PET-OMat-S (machine-learned potential) gives ordered Hf0.5Zr0.5 in R-3m (remark: without LO-TO splitting) a highest zone-center phonon of 108 cm-1.

PET-MAD-S 1.6 (machine-learned potential) predicts that ordered Si0.5Ge0.5 in Pmm2 (-1.5% (001) biaxial strain) (remark: without LO-TO splitting) has a highest zone-center phonon of 482 cm-1. Measurements on Si0.5Ge0.5 (diamond-type random alloy, Fd-3m) find a highest zone-centre phonon of 490 cm⁻¹ (film, 300 K, Raman scattering).

PBE gives indium monoselenide in I4/mcm (remark: without LO-TO splitting) a highest zone-center phonon of 220 cm-1. In the lab, InSe (γ (3R), R3m) shows a highest zone-centre phonon of 225 cm⁻¹ (single crystal, A1 nonpolar mode, Raman scattering).

SevenNet-0+D3(BJ) (machine-learned potential) gives Ga2InN3 in Immm (keeping the Sc2InN3 lattice) (remark: without LO-TO splitting) a highest zone-center phonon of 472 cm-1.

SevenNet-l3i5 (machine-learned potential) predicts that Pb2ZrTiO6 in P4/mmm (remark: without LO-TO splitting) has a highest zone-center phonon of 720 cm-1.

PBEsol gives TiRuIrAl in P4mm (at 6 GPa) (remark: without LO-TO splitting) a highest zone-center phonon of 423 cm-1.

PET-MAD-S 1.6 (machine-learned potential) predicts that MgZnSSe in R3m (remark: without LO-TO splitting) has a highest zone-center phonon of 345 cm-1.

MACE-MPA-0 (machine-learned potential) gives PtNi3GeSi3 in Pm (remark: without LO-TO splitting) a highest zone-center phonon of 362 cm-1.

LDA predicts that cubic indium arsenide in F-43m (remark: without LO-TO splitting) has a highest zone-center phonon of 215 cm-1. Experimentally, it has a highest zone-centre phonon of 217.4 cm⁻¹ (zincblende, 300 K, polarized micro-Raman).

MACE-MPA-0 (machine-learned potential) gives NbV in Cmmm (+1.2% (010) biaxial strain) (remark: without LO-TO splitting) a highest zone-center phonon of 183 cm-1.

LDA predicts that As2Te2S in R3m (remark: without LO-TO splitting) has a highest zone-center phonon of 233 cm-1.

PBE predicts that Al4PAs2Sb in I-42m (remark: without LO-TO splitting) has a highest zone-center phonon of 394 cm-1.